r2SCAN run on Rb2SrHfO4 in I-4 finished: density = 4.72 g/cm³, cohesive energy = 5.31 eV/atom
r2SCAN run on Lu2Y2Ge3 in I213 finished: formation energy = -0.96 eV/atom
r2SCAN, of the electrons alone, at long wavelengths run on Cs2AgNbTe4 in Fddd finished: birefringence = 0.317, refractive index = 2.344
r2SCAN run on Pb2OF2 in Cmme finished: formation energy = -1.99 eV/atom
r2SCAN run on Be4N2S in Fd-3m finished: net magnetic moment = 0.00 μB/atom
r2SCAN+rVV10, for the best-conducting or the mean polarisation run on Li2AuBi2 in I41/amd finished: energy of the lowest plasmon for the best-conducting or the mean polarisation = 11.61 eV
r2SCAN+rVV10 run on CaPtN in Amm2 finished: volume = 17.7 Å³/atom
r2SCAN+rVV10 run on cubic CsSnBr3 in Pm-3m finished: hole mass in the heaviest direction = 0.05 mₑ, holes' distance to the next band at their edge = 3.00 eV, electrons' least distance to the next band, among the states near their edge = 0.00 eV, holes' least distance to the next band, among the states near their edge = 3.00 eV, mean mass of the heavier carrier = 0.27 mₑ
r2SCAN run on Cs2TlH2 in P4/nmm finished: volume = 32.1 Å³/atom
r2SCAN run on CsLi2Re3O12 in R-3c finished: volume = 18.2 Å³/atom
r2SCAN+rVV10 run on ScAuSb2 in P-3m1 finished: calculated band gap = 0.00 eV
r2SCAN+rVV10 run on K2PdH8F12 in P-1 finished: density = 2.55 g/cm³, cohesive energy = 3.46 eV/atom
PET-OMat, quasi-harmonic to first order, on a structure that the potential relaxed and DFT didn't run on ErGeNbO6 in P312 finished: mean linear thermal expansion at 300 K by a learned potential = 6.6 10⁻⁶/K, mean linear thermal expansion from 300 to 1000 K by a learned potential = 7.9 10⁻⁶/K, mean Grüneisen parameter at 300 K by a learned potential = 1.14, thermal pressure coefficient at 300 K by a learned potential = 2.92 MPa/K, thermal expansion along a at 300 K by a learned potential = 4.3 10⁻⁶/K, thermal expansion along b at 300 K by a learned potential = 4.3 10⁻⁶/K
r2SCAN, harmonic run on LuScRh2 in Fm-3m finished: lowest optical phonon at Γ (negative if imaginary) by r2SCAN = 145 cm⁻¹, highest phonon at Γ without the LO shift by r2SCAN = 223 cm⁻¹, lowest phonon among the waves that double the cell (negative if imaginary) by r2SCAN = 82 cm⁻¹, most imaginary phonon (negative, or 0 if there is none) by r2SCAN = 0 cm⁻¹, top of the phonon spectrum by r2SCAN = 255 cm⁻¹, mean phonon frequency by r2SCAN = 147 cm⁻¹
HSE06 run on hexagonal lithium iodide finished: calculated band gap = 5.48 eV; vs experimental value: LiI (P63mc): optical gap = 6.12 eV (film, exciton spectrum)
r2SCAN run on NaPbSeBr in P4/nmm finished: density-of-states mass of the electrons = 1.16 mₑ, electron mass in the lightest direction = 0.15 mₑ, electron mass in the heaviest direction = 6.79 mₑ, electrons' distance to the next band at their edge = 0.20 eV, density-of-states mass of the holes = 1.38 mₑ, hole mass in the lightest direction = 0.14 mₑ
r2SCAN+rVV10 run on K2NaAlF6 in Fm-3m finished: lowest optical vibration at Γ = 67 cm⁻¹, highest vibration at Γ, with the longitudinal shift = 675 cm⁻¹
r2SCAN+rVV10 run on K2I3Br in C2/m finished: lowest optical vibration at Γ = 34 cm⁻¹, highest vibration at Γ, with the longitudinal shift = 171 cm⁻¹
r2SCAN run on Na2Li16Sb in P-3m1 finished: density = 1.11 g/cm³, cohesive energy = 1.66 eV/atom, states at Fermi level = 0.384 per eV per atom
r2SCAN run on CsReO4 in Pnma finished: net magnetic moment = 0.00 μB/atom
r2SCAN run on ZnGaAl in Cmcm finished: net magnetic moment = 0.00 μB/atom
r2SCAN run on RhCu7Be8 in Pm-3m finished: volume = 9.7 Å³/atom
r2SCAN run on B2 common salt in Pm-3m finished: formation energy = -1.93 eV/atom; vs experimental value: NaCl (rock salt (B1), Fm-3m): formation enthalpy = -410.9 kJ/mol (298 K)
r2SCAN run on cesium tetrafluoroarsenite in Cc finished: density = 3.92 g/cm³, energy above competing phases = 9 meV/atom, cohesive energy = 3.75 eV/atom
r2SCAN run on ZrTeSe in P-3m1 finished: phonon-limited resistivity at 300 K = 166.4 μΩ cm
r2SCAN run on LiPt2Be in P-6m2 finished: formation energy = -0.59 eV/atom
r2SCAN run on Tl3NbO4 in I-43m finished: net magnetic moment = 0.00 μB/atom
r2SCAN run on MoCu2Ga4 in I4/mmm finished: density = 7.81 g/cm³, energy above competing phases = 43 meV/atom, cohesive energy = 3.68 eV/atom, states at Fermi level = 0.26 per eV per atom
PBEsol run on CaAl2O(BO3)2 in R32 finished: volume = 13.1 Å³/atom
HSE06 run on wolframite-type gallium orthotantalate in P2/c finished: calculated band gap = 5.17 eV; vs experimental value: band gap = 4.61 eV (powder, diffuse reflectance)
r2SCAN+rVV10 run on Na2Ba3Te2F4 in I4/mmm finished: formation energy = -2.98 eV/atom
r2SCAN, static, by perturbation theory run on Pb2(BF4)F3 in P31m finished: powder's static d = 1.31 pm/V, static d for like polarisations in the best direction = 1.85 pm/V